Simulation summary

compound, space group, system, method, remark, result, measured
Na5InO4, Pmmn, "(010) surface, 3.8 Å film", LDA, doubtful: it includes the strain energy of another functional's geometry, specific surface energy 0.9 J/m2, -
Ga3InCu, "P21/m, no. 11", "(010) surface plane, 5.8-Å-thick slab", HSEsol, -, work function Φ 4.5 eV, -
Mg5VO6, C2/m, -, r2SCAN+D3(BJ), -, maximum atom-resolved spin moment 2.364 μB, -
chalcopyrite cadmium germanium phosphide, "I-42d, no. 122", "Zn-on-Ge substitution, sublattice concentration 1/8", LDA, -, calculated maximum gap around the Fermi energy 0.677 eV; calculated gap between the highest occupied and lowest unoccupied levels 0.000 eV, "undoped CdGeP2 (chalcopyrite, I-42d): band gap = 1.72 eV (298 K, direct)"
TaYGe, "P4/nmm, no. 129", "Ga-on-Ge substitution, sublattice concentration 1/8", r2SCAN, -, D(E) averaged from about 0.4 eV below to about 0.4 eV above EF 0.700 states/eV per atom, -
Cd2HgS2Te, I-4m2, -, evGW0@r2SCAN, -, calculated maximum gap around the Fermi energy 0.735 eV; calculated gap between the highest occupied and lowest unoccupied levels 0.735 eV, -
Heusler Fe2MnSi, -, "Zn-on-Mn substitution, Zn doping level: 12.5%", PBEsol, -, a 5.522 Å; average nearest-neighbor distance at the 8-coordinate dopant site 2.428 Å; ΔV_atom/V_atom 0.111 %, -
Cr2Ti2C3N, "R-3m, no. 166", "neutral Ti-on-Cr antisite, 32-atom host supercell, chemical potentials taken from the elemental phases", PBEsol, "doubtful: the cells may be in different spin or electronic states, so their differences needn't come from the stated change", formation energy E_f -1.9 eV, -
AlInAsSb, "P3m1, no. 156", "(11-20) surface plane, 4.3-Å-thick slab", HISS+SOC, -, ionization energy 5.8 eV, -
CuV5, "Cmmm, no. 65", "(010) surface plane, 18.0-Å-thick slab", HSE06, doubtful: it includes the strain energy of another functional's geometry, specific surface energy 3.3 J/m2, -
Ta5Sn, Cmmm, "(010) surface, 20.5 Å film", r2SCAN, -, ⟨dNN⟩ 2.838 Å; film thickness measured between the outermost atomic centers 18.23 Å; minimum distance between any two atoms 2.748 Å, -
Cr3As, Pm-3n, "neutral As vacancy, 32-atom cell", PBEsol+DMFT, -, largest lasting magnetic moment of any d shell in the paramagnetic regime 0.236 μB; maximum equal-time d-shell moment 1.978 μB, -
Pd5PtGeSi2, "Amm2, no. 38", "(010) surface plane, 5.6-Å-thick slab", r2SCAN+SOC, doubtful: it includes the strain energy of another functional's geometry, specific surface energy 1.6 J/m2, -
YCoGa, P-62m, -, SevenNet-0 (machine-learned potential), without LO-TO splitting, highest-frequency Γ mode without LO–TO splitting 196 cm⁻¹, -
Zn8S3Se3Te2, "P3m1, no. 156", "neutral Se-on-Te antisite (site 1 of 2), supercell of 48 atoms", vdW-DF3-opt1, -, calculated gap between the highest occupied and lowest unoccupied levels 0.125 eV, -
ε-silver vanadium oxide, "C2/m, no. 12", -, DD-RSH-CAM, -, calculated maximum gap around the Fermi energy 3.290 eV; calculated gap between the highest occupied and lowest unoccupied levels 3.290 eV, "Ag2V4O11 (C2/m): band gap = 2.1 eV (nanostructure, UV-vis absorption)"
IrTaHf2, "P4/mmm, no. 123", "(110) surface plane, 9.2-Å-thick slab", r2SCAN, -, ⟨dNN⟩ 2.762 Å; film thickness measured between the outermost atomic centers 7.025 Å; minimum distance between any two atoms 2.703 Å, -
In5Zn2Zr2Hf2, "Pm, no. 6", -, HSE06, -, volume per atom 21 Å3/atom, -
Sr2Cu4ZnSi3, P-4m2, "neutral Sr interstitial, 30-atom cell, from the pure elements", r2SCAN, -, formation energy E_f 4.2 eV, -
CeSbTe, -, "(001)-oriented film, ~9 Å thick, outermost Te replaced by S", WC, -, work function Φ 4.0 eV, -
HMnOCl, "Cmc21, no. 36", "Zn-on-Mn substitution, sublattice concentration 1/8", r2SCAN, -, net spin magnetization integrated over the cell 5 μB; maximum atom-resolved spin moment 4.386 μB, -
V2BiYO8, "I-4m2, no. 119", "(100) surface plane, 3.6-Å-thick slab", SOGGA, -, ionization energy 6.9 eV, -
tetragonal potassium niobate, -, "Na-on-K substitution, sublattice concentration 1/8", GW (G0W0@r2SCAN), -, calculated maximum gap around the Fermi energy 2.839 eV; calculated gap between the highest occupied and lowest unoccupied levels 2.839 eV, -
CuNiMg2, "Fm-3m, no. 225", "(110) surface plane, 8.7-Å-thick slab", LDA, -, specific surface energy 1.5 J/m2, -